[r²SCAN] L12 TiCo3, biaxially strained by +3% in the (110) plane, cell otherwise fixed (remark: doubtful): density of states within about 0.2 eV of the Fermi level = 0.835 states/eV per atom, mean Fermi velocity = 2.668 10⁵ m/s, spin polarisation near the Fermi level = -92.72 %, largest spin moment on one atom = 1.377 μB, energy relative to the unstrained cell = 26.33 meV/atom, mean in-plane stress, positive in tension = 11.86 GPa
[PBEsol] AgPO3 (R-3, no. 148): lowest optical phonon at the zone centre (negative if imaginary) = 83.53 cm⁻¹
[PBEsol] CsOsF6 (R-3m, no. 166), +0.5% [1-100] uniaxial strain (remark: doubtful): electron effective mass = 4.94 m_e
[r²SCAN] Ba2SnO2S2 (P21/m, no. 11): volume = 24 Å³/atom
[PBEsol] MnFe2Al3 (P4/mmm, no. 123): volume = 12 Å³/atom
[PBEsol] L12 TiPd3 (Pm-3m, no. 221), under biaxial strain of +2.4% in the (111) plane: lowest optical phonon at the zone centre (negative if imaginary) = 118.1 cm⁻¹
[HSE06] Mn2Pd3Ag4Au2 (C2/m), spins ferromagnetic: computed band gap = 0.0 eV
[SevenNet-l3i5 (machine-learned potential)] MgHg5Se6 (R32, no. 155): volume = 30 Å³/atom
[EAM (force field)] MoAl5 (R32, no. 155) (remark: doubtful: it relaxed to a cell whose proportions differ from the given one's by over 8%): volume = 17 Å³/atom [measured: MoAl5 (R-3c): volume = 15.47 Å³/atom (diffraction)]
[HSE06] SrCaPt6Al4 (P6/mmm): elastic constant C44 = 69.57 GPa, Poisson's ratio (Hill average) = 0.272, longitudinal speed of sound in a polycrystal = 4.707 km/s, transverse speed of sound in a polycrystal = 2.633 km/s, elastic Debye temperature = 333.5 K
[PBEsol] PdNi5 (C2/m, no. 12): magnetic moment = 0.6 μB/atom
[rMS-RPBEl] L12 Ni3Fe (Pm-3m), +1.5% biaxial strain in the (111) plane: magnetic moment = 1.3 μB/atom [measured: unstrained Ni3Fe (Cu3Au type, Pm-3m): saturation moment per atom = 1.2 μB (0 K, ordered state)]